Computed values

compound & space group & case & method & remark & result & measured \\
\hline
TiMo$_{3}$ & Immm & - & GGA-PBEsol & - & atomic volume 15.3 Å³/atom & - \\
AuCu$_{5}$Al$_{2}$ & I4/mmm & - & MACE-MPA-0 (machine-learned potential) & - & compression modulus 136 GPa & - \\
burnt lime (CaO) & - & +2% biaxial strain parallel to (110) & GGA-PBEsol & - & lowest Γ-point phonon frequency excluding acoustic modes (imaginary reported as negative) 227.3 1/cm & - \\
TiVS$_{4}$ & P2/m & - & DFT-LDA & - & max. atomic spin moment m$_{s}$ 0.000 μ_B; spin polarization near the Fermi level 15.50 % & - \\
CaPd$_{2}$P$_{2}$ & P4/mmm & - & GGA-PBEsol & - & lowest Γ-point phonon frequency excluding acoustic modes (imaginary reported as negative) 88.99 1/cm; e-ph resistivity at 300 K (I ∥ ab) 23.31 uOhm cm; ρ$_{c}$ (phonon-limited, 300 K) 22.36 uOhm cm; electron-phonon interaction constant lambda 0.608; conduction-electron mean free path at 300 K 9.015 nm & CaPd2P2 (I4/mmm): electron–phonon coupling constant = 0.46 (single crystal, by McMillan's formula) \\
MnRhPtAu & Pmmm & - & r2SCAN meta-GGA & - & near-Fermi-level density of states (DOS, window half-width ≈ 0.4 eV) 0.876 states/eV per atom; maximum zone-centre phonon frequency ω$_{max}$ of the modelled cell 210.0 1/cm; max. atomic spin moment m$_{s}$ 4.188 μ_B & - \\
K$_{2}$Na$_{2}$ThS$_{4}$ & C2/m & - & SevenNet-l3i5 (machine-learned potential) & - & compression modulus 23 GPa & - \\
Au$_{2}$In$_{2}$TeSe$_{3}$ & P1 & - & DFT-LDA & doubtful: it includes the strain energy of another functional's geometry & mixing energy relative to AuInTe$_{2}$ and AuInSe$_{2}$ in the P1 structure 2.705 meV per atom & - \\
BaSrPdAg & Amm2 & +2% biaxial strain in the (001) plane & HSE06 hybrid DFT & - & calculated electronic band gap 0.00 eV & - \\
hafnium disilicide (HfSi$_{2}$) & P6$_{2}$22 & - & HSE06 hybrid DFT & - & lowest Γ-point phonon frequency excluding acoustic modes (imaginary reported as negative) 104.1 1/cm & - \\
Cd$_{4}$SSe$_{2}$Te & P3m1 & - & mTASK & - & hole conductivity effective mass (directional harmonic mean) 0.390 mₑ & - \\
CdZn3SeS3 & Amm2 & - & r2SCAN meta-GGA & - & formation energy per atom -0.88 eV per atom & - \\